Formula; Space group; Case; Theory; Remark; Result; measured
Ga2SbBr; Cm; -; PBE+D3(BJ); -; formation energy -0.24 eV/atom; -
TaGe; F-43m; -; DFT-LDA; doubtful: the cell is unstable against strain in DFT; "single-crystal elastic constant C11 110.5 GPa; single-crystal elastic constant C12 98.94 GPa; single-crystal elastic constant C44 -15.22 GPa"; -
InGaN2; P3m1; -3% (11-20) biaxial strain; PBE0; -; theoretical minimum direct band gap 1.954 eV; In0.5Ga0.5N (alloy, wurtzite, P63mc): band gap = 1.75 eV (film, 295 K, optical absorption)
NbTaCSi; R3m; at 10 GPa; r2SCAN meta-GGA; -; "near-Fermi-level density of states (DOS, window half-width ≈ 0.2 eV) 0.619 states/eV per atom; Fermi velocity averaged over the Fermi surface 5.198 10⁵ m/s"; -
CoNiSi4; R-3m; -; DFT (PBE); -; "lattice constant a 3.803 angstrom; lattice constant c 37.41 angstrom; density 4.889 g/cm^3; average nearest-neighbor distance 2.301 angstrom; d_min(Co–first shell) 2.266 angstrom; maximum first-shell bond length around cobalt 2.342 angstrom"; -
ZrTi3Si8; Amm2; [100] axis strained uniaxially by -1.5%; DFT (PBEsol); -; "strain energy 2.745 meV atom⁻¹; σ_uniaxial (tensile > 0) -4.059 GPa"; -
CO2; P6222; -; HSEsol; -; theoretical minimum direct band gap 8.555 eV; -
BeCd3Se2Te2; P3m1; -; AM05; -; directional harmonic mean hole mass ⟨1/mh*⟩⁻¹ 0.229 mₑ; -
HfTiB2; P21/m; -1% (001) biaxial strain; DFT-LDA; -; "near-Fermi-level density of states (DOS, window half-width ≈ 0.2 eV) 0.515 states/eV per atom; strain energy 3.450 meV atom⁻¹; average in-plane stress (tensile positive) -5.049 GPa"; -
wurtzite BP; P63mc; under 5 GPa pressure; WC; -; V/N 11.5 Å3/atom; BP (F-43m) at ambient pressure: volume = 11.68 Å³/atom (diffraction)
InGa2AlO6; R3; -; SCAN; -; electron effective mass 0.26 mₑ; -
hcp Ir; P63/mmc; under 20 GPa pressure; r2SCAN meta-GGA; -; near-Fermi-level density of states (DOS, window half-width ≈ 0.2 eV) 1.058 states/eV per atom; -
W4S5Se3; Cm; Cm ordered phase, 35% dissimilar pairs; PBE+D3(BJ); -; theoretical bandgap energy 0.87 eV; -
Ru4HfZrSi4; P4/mmm; -; WC; -; near-Fermi-level density of states (DOS, window half-width ≈ 0.2 eV) 0.421 states/eV per atom; -
InGaAlN3; Imm2; -; DFT (PBE); without LO-TO splitting; highest optical phonon frequency at Γ 668 1/cm; -
PbSn4Te5; I4/mmm; +1% biaxial strain in the (100) plane; PET-MAD-S 1.6 (machine-learned potential); -; V/N 33.5 Å3/atom; -
HfZrS3Se; P3m1; +3.6% biaxial (0001) strain at constant perpendicular cell length; PBE+D3(BJ); -; "strain energy 26.70 meV atom⁻¹; average in-plane stress (tensile positive) 5.045 GPa"; -
Na6CS; P-6m2; -; RPBE; -; near-Fermi-level density of states (DOS, window half-width ≈ 0.2 eV) 0.207 states/eV per atom; -
hexagonal FeTe; P63/mmc; -; DFT-LDA; -; "near-Fermi-level density of states (DOS, window half-width ≈ 0.2 eV) 0.845 states/eV per atom; Fermi velocity averaged over the Fermi surface 3.568 10⁵ m/s; spin polarisation in the vicinity of the Fermi level -6.18 %; largest atomic spin magnetic moment 1.400 μB"; FeTe (P4/nmm): ordered moment = 2 μB (for Fe)
Bi2O2Se; I4/mmm; -; DFT-LDA; -; theoretical minimum direct band gap 1.420 eV; -
MnFeCo4Ni2; P3m1; -2% (0001) biaxial strain; PET-OMat-S (machine-learned potential); -; V/N 10.4 Å3/atom; -
HfS2; Pca21; -; MS2; -; theoretical bandgap energy 1.29 eV; HfS2 (CdI2-type layered hexagonal, P-3m1): band gap = 2.01 eV (single crystal, 300 K, optical absorption)
CaTi2S4; Fd-3m; -; DFT (PBEsol); -; "density 2.949 g/cm^3; average nearest-neighbor distance 2.504 angstrom; lattice constant a 10.60 angstrom; shortest interatomic distance involving Ti 2.490 angstrom"; -
CuAu-type PtNi; -; -; revTPSS; -; theoretical bandgap energy 0.00 eV; Pt0.5Ni0.5 (alloy, disordered fcc, Fm-3m): band gap = 0 eV (a metal, no gap)
B2 TiRu; -; [001] axis strained uniaxially by +3%; DFT (PBE); -; minimum optical phonon frequency ω_min at the Γ point (imaginary modes negative) 208.0 1/cm; -
NiZnO2; Cm; -; revPBE; "not the ground state; doubtful: it includes the strain energy of another functional's geometry"; formation energy -0.77 eV/atom; -
EuAg5; P6/mmm; +1% biaxial strain in the (0001) plane, other dimensions held; DFT (PBE); doubtful; "near-Fermi-level density of states (DOS, window half-width ≈ 0.2 eV) 0.888 states/eV per atom; spin polarisation in the vicinity of the Fermi level 53.97 %"; -
GeSiO4; C2221; -; SevenNet-0 (machine-learned potential); -; V/N 16.1 Å3/atom; -
LiCaMg2; P4/mmm; +3.6% biaxial strain in the (001) plane, other dimensions held; SCAN; -; theoretical bandgap energy 0.00 eV; -
orthorhombic PtSi; Pnma; [001] axis strained uniaxially by +3%; revPBE; -; V/N 15.8 Å3/atom; unstrained PtSi (Pnma): volume = 14.79 Å³/atom (diffraction)
Sn3As4; P-43m; -; DFT (PBE); -; "directional harmonic mean hole mass ⟨1/mh*⟩⁻¹ 0.395 mₑ; shear modulus (VRH average) 20.30 GPa; E_Hill 51.08 GPa; single-crystal elastic constant C11 54.36 GPa; single-crystal elastic constant C12 25.63 GPa"; -
Hf4ZrSe10; -; sheet, +1.2% biaxial strain in its plane; r2SCAN meta-GGA; -; E_vac − E_CBM 4.97 eV; -